First-principles data

MoP (P-6m2) | DFT (r2SCAN) | atomic volume: 14 A^3/atom [measured: volume 14.35 Å³/atom (diffraction)]
As2Se3, sheet | TPSS | calculated band gap E<sub>g</sub>: 0.8 eV
ScBN<sub>2</sub> (Pmmn) | rev-vdW-DF2 | density: 3.628 g/cc | mean nearest-neighbour (NN) spacing: 1.661 Å | lattice constant a: 2.832 Å | b-axis length: 4.711 Å | c-axis length: 5.748 Å | mean distance d<sub>avg</sub> of the 3 nearest atoms from the Sc site: 2.062 Å
cubic Rb2SiF6 (Fm-3m) | DFT (PBEsol) (remark: doubtful) | hole conductivity effective mass (directional harmonic mean): 8.148 mₑ
Y3Sc2InAs6 (P3m1) | PET-OMAD-S (machine-learned potential) | formation energy from the elements: -1.2 eV per atom
GaMn<sub>3</sub> (Pm), +1.5% biaxial strain in the (001) plane, other dimensions held | SevenNet-l3i5 (machine-learned potential) (remark: doubtful) | E(ε) − E(0): 4.589 meV atom⁻¹ | half-trace of the in-plane stress tensor (compression negative): 3.769 GPa
Zn<sub>2</sub>Cd<sub>3</sub>O<sub>5</sub> (I4/mmm) | DFT-LDA | atomic volume: 12 A^3/atom
Pb<sub>4</sub>SSe<sub>2</sub>Te (Pm) | vdW-DF-cx (remark: doubtful: it includes the strain energy of another functional's geometry) | formation energy from the elements: -0.5 eV per atom
RuMnVTi (P4mm) | RPBE | electronic density of states near the Fermi level (within about 0.2 eV): 0.299 states/eV per atom | Fermi-surface average of v<sub>F</sub>: 4.118 10⁵ m/s
SnSi<sub>5</sub>C<sub>6</sub> (P3m1), +3% uniaxial strain along [0001] | HSE06@PBE | calculated band gap E<sub>g</sub>: 1.5 eV
α-cristobalite GeO<sub>2</sub>, +2.4% biaxial strain in the (001) plane, other dimensions held | PET-OMat-S (machine-learned potential) | lowest ω<sub>opt</sub>(Γ) (< 0 if imaginary): 53.35 cm-1
AlSc<sub>3</sub>N<sub>4</sub> (Cmmm), +2% uniaxial strain along [001], other dimensions held | PW91 | calculated band gap E<sub>g</sub>: 0.2 eV
PtAs (P6<sub>3</sub>/mmc) | PET-OMat-S (machine-learned potential) | incompressibility: 140 GPa
Bi<sub>5</sub>FeK<sub>6</sub> (Pmmn) | DFT (PBE) | largest atomic spin magnetic moment: 2.820 μ_B
TiZr<sub>3</sub>O<sub>8</sub> (Amm2) | MACE-MPA-0+D3(BJ) (machine-learned potential) | atomic volume: 11 A^3/atom
Ga<sub>3</sub>InP<sub>3</sub>As (Cm), -3% biaxial strain in the (001) plane | HSE06@PBE | calculated band gap E<sub>g</sub>: 1.7 eV
Al2GeO4F2 (Pnma) | DFT (r2SCAN) | hole conductivity effective mass (directional harmonic mean): 2.120 mₑ
Cs2Tl2I3Cl3 (R3m), +1% biaxial strain in the (0001) plane, other dimensions held | HSE06@PBE | calculated E<sub>g</sub>^dir: 1.713 eV
Al<sub>3</sub>ScLa<sub>2</sub>O<sub>9</sub> (P-3m1) | DFT (r2SCAN) | effective mass of electrons: 0.91 mₑ
ZrGeO<sub>4</sub> (R-3m), +3.6% shear strain between [1-100] and [0001] | DFT-LDA | effective mass of electrons: 0.85 mₑ
RuPt<sub>3</sub>SiGe<sub>3</sub> (Pm) | DFT (PBE) (remark: doubtful: it includes the strain energy of another functional's geometry) | formation energy from the elements: -0.5 eV per atom
Ni<sub>2</sub>CoMn (Pmmm), -0.5% uniaxial strain along [100] | DFT (PBEsol) | calculated band gap E<sub>g</sub>: 0.0 eV
PbSiGe2 (P3m1), +0.8% biaxial strain in the (0001) plane | DFT (PBEsol) | electronic density of states near the Fermi level (within about 0.4 eV): 0.171 states/eV per atom | E(ε) − E(0): 1.158 meV atom⁻¹ | half-trace of the in-plane stress tensor (compression negative): 0.870 GPa
Os<sub>2</sub>VLa<sub>2</sub>B<sub>2</sub> (C2/c) | DFT (PBE) | largest atomic spin magnetic moment: 0.000 μ_B
MnLiF<sub>3</sub> (R-3) | DFT (r2SCAN) (remark: not the ground state) | magnetization M: 1.0 Bohr magnetons per atom
CuCo (R-3m), at 10 GPa | EAM (force field) | enthalpy difference with respect to the Cmmm structure: -54.22 meV atom⁻¹
NaMn4SbO7 (Cmc21) | DFT (r2SCAN) | magnetization M: 0.0 Bohr magnetons per atom
Ge<sub>5</sub>Sn (P3m1) | GFN1-xTB (tight binding) | atomic volume: 26 A^3/atom
YCu (Pm-3m), on the lattice of YZn | optB86b-vdW | calculated band gap E<sub>g</sub>: 0.0 eV [measured: unstrained YCu (B2 (CsCl type), Pm-3m): band gap 0 eV (a metal, no gap)]
CuS (P4<sub>2</sub>/mmc), +3% uniaxial strain along [110], other dimensions held | DFT (r2SCAN) | mean nearest-neighbour (NN) spacing: 2.306 Å | min. S–1NN distance: 2.306 Å | distance from S to its farthest first-shell neighbor: 2.306 Å
BaAl4 (I4/mmm), +3% biaxial strain in the (001) plane | DFT (PBEsol) | calculated band gap E<sub>g</sub>: 0.0 eV
TaPb<sub>2</sub>ScO<sub>6</sub> (Amm2), -1% uniaxial strain along [001] | r²SCAN+rVV10 | atomic volume: 14 A^3/atom